Computed values

Task: estimate the rigid-ion Morse (force field) result for SrAl6ZrO12 [C2] (under biaxial strain of -1% in the (100) plane).
Answer: volume 11.2 Å³/atom

Q: What does SevenNet-l3i5 (machine-learned potential) give for CaSeO4 [F-43m]?
A: The volume is 17.2 Å³/atom.

Task: estimate the GGA-PBEsol result for ordered PbSi0.25Ge0.75 [Pm].
Answer: volume 31.4 Å³/atom

Q: What does MACE-MPA-0 (machine-learned potential) give for rock-salt lithium fluoride (uniaxially strained by +0.5% along [001])?
A: The volume is 8.6 Å³/atom.
When unstrained LiF (Fm-3m) is measured, the volume is 8.17 Å³/atom (diffraction).